First-principles data

compound  space group  case  method  remark  result  experiment
Cd1 Te2 Zn1  No. 115  -2% (001) biaxial strain  SevenNet-0 (machine-learned potential)  -  E(ε) − E(0) 2.755 meV/atom; ⟨σ<sub>∥</sub>⟩ (tension positive) -0.718 GPa  -
Ca2H3NO6  P-62m  -  DFT (LDA)  -  orientationally averaged effective hole mass (harmonic average) 3.204 mₑ  -
In1 Ni2 Sb1  No. 31  -1% uniaxial strain parallel to [010]  DFT-PBEsol  -  volume per atom 16 Å3/atom  -
O3 S3 Ti2 Y2  No. 115  pressurized to 2.5 GPa  DFT-PBE  -  net magnetic moment μ 0.1 μB per atom  -
Bi5 Sb3 Te12  No. 6  -  GFN1-xTB (tight binding)  doubtful: it relaxed to a cell whose proportions differ from the given one's by over 8%; without LO-TO splitting  highest optical phonon frequency at Γ 195 cm-1  -
β-gallium monosulfide  -  -1.5% (0001) biaxial strain  MACE-MPA-0+D3(BJ) (machine-learned potential)  without LO-TO splitting  highest optical phonon frequency at Γ 368 cm-1  unstrained GaS (layered hexagonal, P63/mmc): highest zone-centre phonon = 359 cm⁻¹ (Raman spectroscopy)
BaSc2ZrO6  P4/mmm  -  DFT-PBE  doubtful: it includes the strain energy of another functional's geometry  E<sub>form</sub> -2.9 eV atom⁻¹  -
Al1 Ga3 P4  No. 8  -1% (010) biaxial strain  GFN1-xTB (tight binding)  -  volume per atom 22 Å3/atom  -